Calculated properties

Crystal & Symmetry & Case & Functional & Remark & Result & observed \\
\hline
NaNCO & R3m & - & LDA & - & volume 12.9 Å³ per atom & volume = 13.93 Å³/atom (diffraction) \\
Al$_{2}$YLaO$_{6}$ & R32 & -1% uniaxial strain along [0001] & SevenNet-l3i5+D3(BJ) (machine-learned potential) & - & volume 10.5 Å³ per atom & - \\
yttrium orthoaluminate & R32 & at 2 GPa & PBEsol & - & lattice constant a 5.321 Å; lattice constant c 13.69 Å; density 4.865 g/cm³; mean distance to the nearest neighbour 1.999 Å; shortest distance from Y to its first shell of neighbours 2.126 Å; longest distance from Y to its first shell of neighbours 2.374 Å & YAlO3 (orthorhombic, Pnma): density = 5.35 g/cm³ (single crystal, undoped) \\
MoNbN$_{2}$ & Cm & - & PBEsol & - & shortest distance from Nb to its first shell of neighbours 2.172 Å; longest distance from Nb to its first shell of neighbours 2.227 Å & - \\
PbCdSTe & R3m & - & PET-OMAD-S (machine-learned potential) & without LO-TO splitting & highest zone-center phonon 177 cm⁻¹ & - \\
zinc silicon nitride & R3m & +1% biaxial strain in the (0001) plane & rSCAN & - & calculated smallest direct gap 0.906 eV & - \\
AlGaBN$_{3}$ & Cm & - & rev-vdW-DF2 & - & calculated smallest direct gap 2.256 eV & - \\
HgZn5Se6 & Pm & +2% biaxial strain in the (001) plane & Stillinger-Weber (force field) & - & energy relative to the unstrained cell 7.160 meV/atom; mean in-plane stress, positive in tension 2.426 GPa & - \\
ordered Ta$_{0.25}$Nb$_{0.75}$Se$_{2}$ & P2/m & - & PW91 & doubtful: it includes the strain energy of another functional's geometry & formation energy -0.64 eV per atom & - \\
PtNi3GeSi3 & Pm & - & PBE & - & lattice constant a 5.307 Å; lattice constant b 3.475 Å; lattice constant c 5.826 Å; density 8.161 g/cm³; mean distance to the nearest neighbour 2.341 Å; β of the conventional cell 90.34 ° & - \\
Sr2ZrTiO6 & P4/mmm & at 2 GPa & PET-MAD-S 1.6 (machine-learned potential) & - & volume 13.0 Å³ per atom & - \\
B1 zirconium nitride & - & - & PBEsol & - & volume 11.8 Å³ per atom & volume = 11.99 Å³/atom (diffraction) \\
NiCr2S2O10 & P-1 & - & PBE+U & - & formation energy -1.54 eV per atom & - \\
Ag$_{2}$YTm & Fm$\bar{3}$m & - & PBE & - & volume 24.3 Å³ per atom & - \\
Bi$_{4}$NO$_{4}$Br & C2/m & -1.5% uniaxial strain along [010] & PBE & - & volume 19.7 Å³ per atom & - \\
α-titanium & - & - & PBEsol & - & volume 16.7 Å³ per atom & volume = 17.64 Å³/atom (diffraction) \\